Computed values

cubic ordered Zr0.75Ti0.25O2 (P-43m) | TM | computed energy band gap 3.49 eV
hexagonal Ga3FeSc3Ge2 (P-62m), (10-10)-plane biaxial strain: +2% | optB88-vdW | electronic density of states near the Fermi level (within about 0.2 eV) 0.354 states/eV per atom
tetragonal Cd2SeO (P-4m2) | HSE06 | bulk modulus B 70 GPa
orthorhombic InAuSr (Pnma), (001)-plane biaxial strain: +1.5% | HSE06 | average volume per atom 26.9 Å³/atom
monoclinic ordered Ba0.25Sr0.75PtTe (C2/m), -0.5% [010] uniaxial strain | HISS | average volume per atom 26.9 Å³/atom
rhombohedral ordered Mg0.5Zn0.5SnO3 (R3) | PBEsol | m_e* 0.24 m_0
C20H20S2 (P-1), at 2 GPa | r2SCAN+D3(BJ) (remark: doubtful) | direction-averaged hole mass m_h (harmonic mean) 2.167 m_0
orthorhombic ordered CuIn0.5Al0.5Se2 (Fmm2) | AK13 | median optical transition energy 5.109 eV
tetragonal NiFe2W (P4/mmm), (001)-plane biaxial strain: +1.6% | r2SCAN | magnetic moment per atom 0.51 μB/atom
CaLiGa3 (I-4m2) | PET-MAD-S 1.6 (machine-learned potential) (remark: without LO-TO splitting) | highest phonon wavenumber at q = 0 (without LO–TO splitting) 369 cm-1
trigonal HfIn2Cl6 (P-3m1) | DD-RSH-CAM | computed energy band gap 4.54 eV
CoPdSi2 (Pmc21) | MACE-MPA-0 (machine-learned potential) | bulk modulus B 159 GPa
monoclinic Ge3PbC4 (Pm) | r2SCAN | mean first-shell distance at the Pb site 2.886 angstrom
orthorhombic CoMnV6 (Cmmm), P4/mmm site ordering | MACE-MPA-0 (machine-learned potential) | average volume per atom 12.6 Å³/atom
SrPdCuGe2 (I-4m2) | MACE-MPA-0 (machine-learned potential) | average volume per atom 19.8 Å³/atom
TiMnPd6 (P4/mmm) | PET-OMat-S (machine-learned potential) | G_VRH 67.47 GPa | VRH-averaged elastic modulus E 176.8 GPa | elastic modulus C11 210.3 GPa | elastic modulus C12 131.1 GPa | elastic modulus C13 127.3 GPa | elastic modulus C33 205.5 GPa
monoclinic In3PAsSb (Pm), (001) in-plane biaxial strain of +2%, no out-of-plane cell relaxation | r2SCAN | average nearest-neighbor distance 2.660 angstrom | shortest As–X distance (X in the first shell) 2.639 angstrom | maximum distance from As to its first-shell neighbors 2.734 angstrom
cubic ordered Zr0.75Ti0.25S2 (P-43m) | r2SCAN (remark: doubtful) | m_e* 0.83 m_0
tetragonal TaZrScO6 (P42nm) | r2SCAN | a 4.806 angstrom | lattice parameter c 9.537 angstrom | D_calc 6.228 g/cm^3 | average nearest-neighbor distance 2.018 angstrom | shortest Sc–X distance (X in the first shell) 2.106 angstrom | maximum distance from Sc to its first-shell neighbors 2.131 angstrom
HfZr2Pt4Ge4 (Immm) | r2SCAN | bulk modulus B 181 GPa
trigonal Cd6S5Se (P31m) | EV93 | direction-averaged hole mass m_h (harmonic mean) 0.470 m_0
trigonal CdPb5Se3Te3 (P3m1) | HSE06 | average volume per atom 30.7 Å³/atom
rhombohedral Nb2CSe2 (R-3m), initialized in the C2/m phase | vdW-DF3-opt2 | formation energy per atom -0.85 eV atom⁻¹
SrLa2ZrO6 (R-3) | r2SCAN | computed energy band gap 4.59 eV
tetragonal SnMnCd (P4/nmm) | HSE06 (remark: not the ground state) | formation energy per atom -0.03 eV atom⁻¹
trigonal In2CuCoNi2 (P3m1), (0001)-plane biaxial strain: +3% | PBEsol | a 4.350 angstrom | lattice parameter c 5.124 angstrom | D_calc 9.287 g/cm^3 | average nearest-neighbor distance 2.518 angstrom | shortest Cu–X distance (X in the first shell) 2.551 angstrom | maximum distance from Cu to its first-shell neighbors 2.983 angstrom
ScTiCu2 (P4/mmm) | PET-OMat-S (machine-learned potential) | average volume per atom 15.9 Å³/atom
TaMo2S3Se3 (Cm) | rev-vdW-DF2 | electronic density of states near the Fermi level (within about 0.2 eV) 0.373 states/eV per atom
hexagonal ZnBaSi (P63/mmc) | rMS-RPBEl | electronic density of states near the Fermi level (within about 0.2 eV) 0.257 states/eV per atom
CdBr2, sheet, +2% uniaxial strain in its plane, at right angles to a shortest lattice vector | r2SCAN | average nearest-neighbor distance 2.791 angstrom | thickness between the outermost atoms 3.110 angstrom | shortest Cd–X distance (X in the first shell) 2.791 angstrom | maximum distance from Cd to its first-shell neighbors 2.827 angstrom | lateral strain ε_lat (in-plane) -0.636 %
Ba2Si3O8 (P21) | rigid-ion Morse (force field) | average volume per atom 16.1 Å³/atom; vs experiment: volume 15.67 Å³/atom (diffraction)
monoclinic Ga6SbN2As5 (Cm) | PET-OMat-S (machine-learned potential) | average volume per atom 20.5 Å³/atom